DFT results

YScAg4 (Cmmm) by PBEsol -> volume 19 A^3/atom
PbGe4SeSTe3 (Cm, no. 8) by PBEsol -> volume 25 A^3/atom
Sb2Se3 (P-3m1, no. 164) by rev-vdW-DF2 -> volume 28 A^3/atom [experiment: Sb2Se3 (Pnma): volume 26.92 Å³/atom (diffraction)]
Ba4PdCuZn2 (P-6m2) by r2SCAN -> volume 38 A^3/atom
TaPtSe2Te2 (Pm, no. 6) by optB88-vdW -> volume 26 A^3/atom
ordered SnSe0.5S0.5 (Pm, no. 6) by r2SCAN+rVV10 -> volume 26 A^3/atom
TiCo6Al5 (Cmmm, no. 65) by EAM (force field) -> volume 13 A^3/atom
SrSc4Ni5 (P4/mmm) by MACE-MPA-0 (machine-learned potential) -> volume 17 A^3/atom
LaTiSnO6 (I-4, no. 82) by r2SCAN -> volume 14 A^3/atom
Cd8O2Se5S (P1) by HSE06 -> volume 25 A^3/atom
TiPSe4 (P2/m) by rev-vdW-DF2 -> volume 22 A^3/atom
Li2WO4-IV (C2/c, no. 15) by r2SCAN+D3(BJ) -> volume 10 A^3/atom [experiment: volume 10.36 Å³/atom (diffraction)]
TaNi (P4/nmm) by r2SCAN -> volume 14 A^3/atom
ordered Si0.5Ge0.5S2 (P21, no. 4) by rVV10 -> volume 24 A^3/atom
KNa2YCl6 (R3, no. 146) by PET-MAD-S 1.6 (machine-learned potential) -> volume 28 A^3/atom
V8Sn (I4/mmm) by r2SCAN -> volume 14 A^3/atom
Cs4AgAuBi2 (C2/m) by r2SCAN -> volume 44 A^3/atom
CoAl (P3m1, no. 156) by r2SCAN -> volume 13 A^3/atom
TiCu3 (Pm-3m, no. 221) by HSE06 (remark: doubtful) -> volume 14 A^3/atom
Ag2CdSiS2Te2 (Fmm2) by PBEsol -> volume 26 A^3/atom
BaGa2Ge2 (I4/mmm, no. 139) by PBEsol -> volume 23 A^3/atom
V2Se (P4/nmm, no. 129) by r2SCAN+D3(BJ) -> volume 15 A^3/atom
Ag4CdHgSi2Se2Te6 (Cm, no. 8) by MACE-MPA-0+D3(BJ) (machine-learned potential) -> volume 30 A^3/atom
Fe2Co4Pd3Pt3 (Cm, no. 8) by PBEsol -> volume 13 A^3/atom
Ga2Al2B2AsP5 (C2, no. 5) by PBEsol (remark: doubtful: it relaxed to a cell whose proportions differ from the given one's by over 8%) -> volume 17 A^3/atom
ordered ScSi0.75Ge0.25 (Cm, no. 8) by r2SCAN -> volume 18 A^3/atom
TiV2Cr (P4/mmm, no. 123) by r2SCAN+rVV10 -> volume 14 A^3/atom
YCu2Si2 (Fmmm, no. 69) by vdW-DF3-opt2 -> volume 15 A^3/atom
Pd3Ni3Ge2Si (P-62m, no. 189) by r2SCAN -> volume 13 A^3/atom
SrNi2Ge2 (Fmmm, no. 69) by SOGGA -> volume 17 A^3/atom
Nb16CuPt (Cmmm, no. 65) by GFN1-xTB (tight binding) -> volume 18 A^3/atom
Mg2La3B (P2/m, no. 10) by PBEsol -> volume 28 A^3/atom